First-principles data

| crystal | symmetry | case | theory | theoretical energy band gap [eV] | experiment |
|---|---|---|---|---|---|
| CrGaS2Br2 | Pmm2 | sheet, 1 layer | DFT-HSE06 | 1.63 | - |
| Heusler MnNi2Sn | Fm-3m | (110) surface, 6.3 Å film | DFT-PBEsol | 0.00 | - |
| orthorhombic GeSe | - | nanosheet, 1L | rev-vdW-DF2 | 1.14 | GeSe (Pnma): band gap = 1.26 eV (nanostructure, 4 layers, diffuse reflectance) |
| GeSi3 (100) | C2/m | 6.3 Å thick hydrogen-passivated film | HSE06@PBE | 1.99 | - |
| wurtzite InAs | P63mc | - | PBE0+D3(BJ) | 1.11 | InAs (wurtzite, P63mc): band gap = 0.44 eV (nanostructure, 300 K, polarized photocurrent spectroscopy) |
| IrCu (11-20) | P-6m2 | slab thickness = 5.3 Å | DFT (LDA) | 0.00 | - |
| rock-salt SnSe | Fm-3m | (110) surface, 14.7 Å film | HSE03 | 0.00 | bulk SnSe (orthorhombic distorted rocksalt): band gap = 0.9 eV |
| Na3CuO2 | R-3c | - | PBE0 | 4.07 | - |